Calculated properties

Task: estimate the r2SCAN+D3(BJ) result for zinc aluminate spinel (-2.25% uniaxial strain along [111]).
Answer: atomic volume 9 A^3/atom
When unstrained ZnAl2O4 (Fd-3m) is measured, the volume is 9.44 Å³/atom (diffraction).

Q: What does HSE06 give for In4PAs2Sb (space group R3m)?
A: The atomic volume is 29 A^3/atom.

Task: estimate the r2SCAN result for cubic Zn3MnO4 (space group P-43m).
Answer: atomic volume 12 A^3/atom

Q: What does BEEF-vdW give for monoclinic Ge3Si6C (space group Cm) (+1.5% uniaxial strain along [001])?
A: The atomic volume is 19 A^3/atom.

Task: estimate the PET-OMat-S (machine-learned potential) result for orthorhombic Ga5N4P (space group Imm2).
Answer: atomic volume 13 A^3/atom

Task: estimate the PET-OMAD-S+D3(BJ) (machine-learned potential) result for orthorhombic elemental chlorine (space group Cmce) (at 8 GPa).
Answer: atomic volume 18 A^3/atom
As measured, Cl (Cmce) at ambient pressure has a volume of 29.12 Å³/atom (160 K, diffraction).

Task: estimate the HSE06 result for rhombohedral Cu2RuCa (space group R3m).
Answer: atomic volume 19 A^3/atom

Q: What does r2SCAN-L give for tetragonal NbTaAg6S8 (space group P-4m2)?
A: The atomic volume is 28 A^3/atom.

Task: estimate the mBEEF result for orthorhombic CdCu2SiS2Se2 (space group Fmm2) (at 2 GPa).
Answer: atomic volume 20 A^3/atom

Q: What does SCAN+rVV10 give for tetragonal Mg4PbSeTe4 (space group I4/mmm) (at 2 GPa)?
A: The atomic volume is 26 A^3/atom.

Q: What does optB88-vdW give for cubic TiCo2Nb (space group Fm-3m)?
A: The atomic volume is 14 A^3/atom.

Q: What does vdW-DF3-opt1 give for monoclinic Bi2Br4ICl (space group Cm)?
A: The atomic volume is 35 A^3/atom.

Task: estimate the r2SCAN result for tetragonal AgSrO2 (space group P4/mmm).
Answer: atomic volume 15 A^3/atom

Q: What does vdW-DF3-opt2 give for cubic Ir3Ru (space group Pm-3m)?
A: The atomic volume is 14 A^3/atom.

Q: What does PBEsol give for orthorhombic CdMg2CaO4 (space group Cmmm)?
A: The atomic volume is 12 A^3/atom.

Task: estimate the BEEF-vdW result for rhombohedral Cd3Mg2S2Se3 (space group R3m).
Answer: atomic volume 28 A^3/atom

Task: estimate the r2SCAN result for orthorhombic Pd8Zr3Hf (space group Immm).
Answer: atomic volume 17 A^3/atom

Q: What does r2SCAN+D3(BJ)+SOC give for trigonal SnHfS2Te2 (space group P3m1)?
A: The atomic volume is 27 A^3/atom.

Q: What does PBEsol give for tetragonal SnSi7 (space group I-42m)?
A: The atomic volume is 22 A^3/atom.

Task: estimate the PBEsol result for tetragonal B2PAs (space group I-42d).
Answer: atomic volume 13 A^3/atom

Task: estimate the HSE06 result for Ni2PdZn3 (space group P4/mmm).
Answer: atomic volume 13 A^3/atom

Q: What does r2SCAN+D3(BJ)-ATM give for CrB-type yttrium monosilicide?
A: The atomic volume is 21 A^3/atom.

Q: What does r2SCAN give for monoclinic GeSi5 (space group P2/m)?
A: The atomic volume is 21 A^3/atom.

Task: estimate the SCAN+rVV10 result for HfTiN2 (space group R-3m).
Answer: atomic volume 10 A^3/atom